Calculated properties

According to PBE+U, MgAgNiF6 (P-31c, no. 163) has a cell length a of 5.324 Å and a length of lattice vector c of 9.033 Å.

According to AM05, CdIn2GeO6 (P-6m2, no. 187) (in the unit cell of CuIn2GeO6) has a calculated Eg of 0.00 eV.

At the DFT (PBE) level, HfZrO4 (Cmmm, no. 65) (+1.5% biaxial strain parallel to (001), zero out-of-plane strain) shows a lowest ω_opt(Γ) (< 0 if imaginary) of 103.0 cm^-1, an orientationally averaged electronic relative permittivity εr,∞ of 4.861 and a long-wavelength refractive index n∞ averaged over polarisation directions of 2.205.

According to DFT (PBEsol), AuNi6Al (P4/mmm) has a formation energy from the elements of -0.16 eV per atom.

At the MACE-MPA-0 (machine-learned potential) level, NiSn8Sb (C222, no. 21) (remark: without LO-TO splitting) shows a top zone-centre optical mode of 158 cm^-1.

At the DFT (PBEsol) level, hcp Cu (P6_3/mmc, no. 194) shows a mass per unit volume of 9.203 g cm⁻³, an avg. NN distance rNN of 2.531 Å, a cell length a of 2.531 Å, a length of lattice vector c of 4.132 Å and an average Cu-site bond length (12 nearest neighbors) of 2.531 Å. Measurements on Cu (fcc, Fm-3m) find a density of 8.92 g/cm³ (298 K).

According to DFT (PBE), Sc4YN5 (C2/m) has a mass per unit volume of 4.626 g cm⁻³, an avg. NN distance rNN of 2.236 Å, a cell length a of 10.78 Å, a lattice constant b of 3.250 Å, a length of lattice vector c of 7.974 Å and a lattice parameter β (conventional cell) of 119.5 degrees.

According to DFT (PBEsol), C40 NbSi2 has an elastic stiffness constant C33 of 470.2 GPa, an elastic stiffness constant C44 of 138.2 GPa, a Poisson's ratio (Hill) of 0.187, an aggregate compressional wave velocity VP of 8.201 km/s, a transverse acoustic velocity vT in polycrystalline form of 5.086 km/s and a Debye temperature ΘD from the average sound velocity of 686.7 K. Experiment gives it a C33 of 468 GPa (single crystal, resonant ultrasound spectroscopy), a C44 of 145.3 GPa (single crystal, resonant ultrasound spectroscopy), a Poisson's ratio of 0.18 (295 K, resonant ultrasound) and a Debye temperature of 579 K (calorimetric, low-temperature specific heat).

At the DFT (PBE) level, fluorite-type NiSi2 (+2.4% biaxial strain parallel to (001), zero out-of-plane strain) (remark: without LO-TO splitting) shows a top zone-centre optical mode of 300 cm^-1.

According to LDA (VWN), Na2Li3F5 (I4/mmm, no. 139) ((001) plane strained biaxially by -3%) has a calculated smallest valence-to-conduction band gap at the same k-point of 7.074 eV.

According to DFT (LDA), cubic Ag2O (Pn-3m) (+0.8% biaxial strain in the (001) plane) has an elastic strain energy of -0.050 meV/atom and an average of the two in-plane principal stresses (tension taken as positive) of -0.015 GPa.

At the PBE+D3(BJ) level, Ga3NSe3 (P-62m, no. 189) (pressure: 3 GPa) shows a directionally averaged hole effective mass (harmonic mean) of 0.931 m_0.

According to vdW-DF-C09, PdSe2 (P63/mmc) has an average volume per atom of 20.3 Å3/atom. When PdSe2 (Pbca) is measured, the volume is 21.20 Å³/atom (diffraction).

At the PBE+U level, GdNiGe (Pnma, no. 62) shows a largest local magnetic moment (spin contribution) of 6.910 μB.

According to WC, paramelaconite (Cu4O3) ((001) plane strained biaxially by -4.5%) has a magnetic moment per atom of 0.09 μB per atom.

According to DFT (r2SCAN), Pb2ZrTiO6 (P4/mmm, no. 123) has a directionally averaged hole effective mass (harmonic mean) of 0.474 m_0.